Computed values

Compound, Symmetry, System, Theory, Remark, Result, lab value
orthorhombic Ag2SiSe3(121), "Imm2, no. 44", -, DFT (r2SCAN), perhaps lowered by a distortion, surface energy per unit area 0.23 J m-2, -
trigonal Ti4Tl2O9, "P-3c1, no. 165", -, r2SCAN+rVV10, -, theoretical band gap E_g 1.65 eV, -
orthorhombic HfLiRbS3, "Cmcm, no. 63", -, DFT (r2SCAN), -, electronic contribution to the dielectric constant from r2SCAN 5.29, -
2H-MoS2, P63/mmc, -, r2SCAN+rVV10, -, bulk elastic modulus 58 GPa, "bulk modulus = 53.4 GPa (powder, energy-dispersive synchrotron XRD in a diamond anvil cell)"
monoclinic SnHgAg2TeS3, "Cm, no. 8", -, r2SCAN+rVV10, -, theoretical band gap E_g 0.11 eV, -
orthorhombic AlGaN2(010), "Pmc21, no. 26", -, DFT (r2SCAN), -, ionization potential (IP) 5.99 eV, -
NiCrO4, Cmcm, (112) surface, DFT (r2SCAN), -, surface energy per unit area 0.64 J m-2, -
In8Te, P-3m1, (01-13) surface, DFT (r2SCAN), -, r2SCAN-calculated energy of nondissociative adsorption of CO2 -0.11 eV, -
orthorhombic Ga13Co3Rb2, "Pmma, no. 51", -, "r2SCAN+rVV10, harmonic", -, "softest optical mode frequency at the Γ point (r2SCAN, negative for an unstable mode) 8 cm⁻¹; r2SCAN wavenumber of the highest optical mode at Γ excluding the non-analytical term 356 cm⁻¹; lowest cell-doubling phonon frequency (r2SCAN, negative if imaginary) 7 cm⁻¹; softest unstable phonon frequency calculated with the r2SCAN functional (negative, or 0 if there is none) 0 cm⁻¹; highest phonon frequency calculated with r2SCAN 358 cm⁻¹; r²SCAN mean phonon frequency 149 cm⁻¹", -
trigonal Hf12Ba5N18, "P-31m, no. 162", -, DFT (LDA), -, bulk elastic modulus 178 GPa, -
monoclinic UGdLaO6, "C2/m, no. 12", -, DFT (r2SCAN), -, maximum local magnetic moment 6.85 μB; magnetic polarization J 0.00 T; min(E_non-FM) − E_FM -1 meV per magnetic atom, -
orthorhombic BeCuCsTe2, "Pbcm, no. 57", -, r2SCAN+rVV10, -, atomic volume 27.4 A^3/atom, -
SrPd5Si, P4/mmm, -, DFT (r2SCAN), -, G 41 GPa; elastic modulus 109 GPa, -
GaS, Pnnm, -, DFT (r2SCAN), -, net magnetic moment μ 0.00 μB per atom, -
CdAlAsS, Pca21, -, DFT (r2SCAN), -, density ρ 4.29 g/cc; cohesive energy (E_coh) 3.37 eV atom⁻¹, -
Ba2Ge3SiO10, Pc, -, "HSE06 with spin-orbit coupling where it matters, over all directions", -, electron band mass 0.55 m_0, -